Simulation summary

revPBE predicts that L12 PtPd3 has a near-Fermi-level density of states (DOS, window half-width ≈ 0.2 eV) of 2.022 states/eV per atom, a mean Fermi velocity ⟨vF⟩ of 2.531 10⁵ m/s, an arithmetic mean of the Voigt and Reuss shear moduli of 50.31 GPa, a Hill-averaged Young's modulus of 138.0 GPa, a single-crystal elastic constant C11 of 216.3 GPa and a single-crystal elastic constant C12 of 159.6 GPa. SevenNet-0 (machine-learned potential) gives TiSiP2O in Cc an arithmetic mean of the Voigt and Reuss shear moduli of 14.33 GPa, a Hill-averaged Young's modulus of 37.43 GPa, a maximum phonon frequency at Γ (simulation cell) of 743.9 cm⁻¹, a Poisson's ratio from the Hill-averaged bulk and shear moduli of 0.306, a polycrystalline longitudinal sound velocity of 4.324 km/s and a polycrystalline transverse sound velocity of 2.285 km/s. WC predicts that Cs2LiSbI6 in Fm-3m (at 6 GPa) has a min. optical phonon freq. at Γ (imag. as negative) of -27.86 cm⁻¹. GFN1-xTB (tight binding) predicts that Ga2InP3 in I-4m2 has a volume of 23.4 Å³ per atom. LAK gives an ultrathin sheet of GaInSe2 (in-plane εxx = εyy = +2.25%) (remark: doubtful) an electron affinity (EA) of 4.69 eV. GGA-PBE gives Ti3HfSi2Ge2 in Pm a heat of formation of -0.66 eV atom⁻¹. GGA-PBE predicts that Sn2K2AsSb in P3m1 (remark: doubtful: the gap is so narrow that the bands may be inverted) has an average electron effective mass of 0.60 m_e. PBEsol0 predicts that Zn3CdS4 in P3m1 (uniaxially strained by +2.4% along [0001]) has a theoretical direct band gap of 3.019 eV. In experiments on Cd0.25Zn0.75S (alloy, P63mc), the band gap is 3.2 eV (film, optical absorption). rev-vdW-DF2 gives NiCoGeSi in Pmm2 (ε_biax = -3% in the (100) plane) (remark: doubtful: it relaxed to a cell whose proportions differ from the given one's by over 8%) a volume of 12.1 Å³ per atom. PBE+U gives Cr2Cd3Si4O14 in C2 a heat of formation of -2.39 eV atom⁻¹. GGA-PBEsol predicts that an ultrathin sheet of InS (uniaxial strain εyy = +1.5%, y in-plane and ⊥ shortest lattice vector) has an electron affinity (EA) of 4.53 eV. GGA-PBEsol gives SnSi3Ge4 in P3m1 (-1% biaxial strain in the (11-20) plane) a near-Fermi-level density of states (DOS, window half-width ≈ 0.2 eV) of 0.046 states/eV per atom, a strain-induced change in total energy of 2.416 meV atom⁻¹ and a half-trace of the in-plane stress tensor (compression negative) of -1.577 GPa.